Calculated properties

At the HSE06@PBE level, ordered W0.5Mo0.5Te2 (P-3m1, trigonal) shows a theoretical band gap of 1.14 eV.
At the PBE level, PbZn2PSb (P4mm, tetragonal) (lattice fixed to that of PbZn2PAs) (remark: doubtful) shows a density of states within about 0.2 eV of the Fermi level of 0.215 states/eV per atom.
At the HSEsol level, ordered Hf0.5Ti0.5O2 (P-4m2, tetragonal) shows a theoretical band gap of 3.84 eV. As measured, Hf0.5Ti0.5O2 (orthorhombic, Pbcn) has an optical gap of 3.42 eV (film, as deposited, indirect allowed transition, XPS Hf:Ti 0.48:0.52, optical absorption).
At the PBEsol level, Au3Cd2 (C2/m) (+0.5% uniaxial strain along [010]) shows a longest distance from Cd to its first shell of neighbours of 3.028 Å and a mean transverse strain of -0.237 %.
At the GW (G0W0@PBE) level, antifluorite magnesium silicide shows a theoretical smallest direct gap of 2.375 eV. Experiment gives Mg2Si (Fm-3m) a smallest direct gap of 2.17 eV.
According to PBEsol, Co2NF (R3m, rhombohedral) has a mean Fermi velocity of 2.186 10⁵ m/s and a largest spin moment on one atom of 1.874 μB.
At the MACE-MPA-0 (machine-learned potential) level, silver nitrate (AgNO3) (R-3c, rhombohedral) (remark: doubtful: it relaxed to a cell whose proportions differ from the given one's by over 8%) shows a bulk modulus of 31 GPa. In experiments on AgNO3 (Pbca), the bulk modulus is 28.8 GPa.
At the LDA level, SnMoS4 (P2/m, monoclinic) (remark: doubtful: it includes the strain energy of another functional's geometry) shows an energy of formation of -0.56 eV/atom.
At the LDA level, Cr2MoO9 (P4/mmm, tetragonal) (remark: doubtful) shows a density of states within about 0.4 eV of the Fermi level of 0.468 states/eV per atom and a spin polarisation near the Fermi level of -9.46 %.
According to PBE, CsAgF2 (R-3m, rhombohedral) has a mean electron mass of 0.47 m_e.
At the PBE level, IrAl (Pnma, orthorhombic) shows a density of states within about 0.2 eV of the Fermi level of 0.457 states/eV per atom.
At the B3LYP level, cesium magnesium chloride (CsMgCl3) (R-3m, rhombohedral) shows a theoretical band gap of 6.90 eV. In the lab, CsMgCl3 (P63/mmc) shows a band gap of 8.5 eV.
According to PBE+D3(BJ), HfPtSe2Te2 (P2/m) (at 1 GPa) has a volume of 24.3 Å³/atom.
At the GFN1-xTB (tight binding) level, ordered InP0.8As0.2 (R3m, rhombohedral) (biaxially strained by +3% in the (0001) plane) shows an energy relative to the unstrained cell of 16.28 meV/atom and a mean in-plane stress, positive in tension of 3.183 GPa.
At the PET-OMat-S (machine-learned potential) level, ordered Zr0.8Ti0.2N (C2/m, monoclinic) (remark: without LO-TO splitting) shows a top optical phonon of 521 cm-1.
At the PET-OMAD-S (machine-learned potential) level, TaWC2 (P4/mmm, tetragonal) (biaxially strained by -1.5% in the (001) plane) shows an energy relative to the unstrained cell of 11.62 meV/atom and a mean in-plane stress, positive in tension of -12.12 GPa.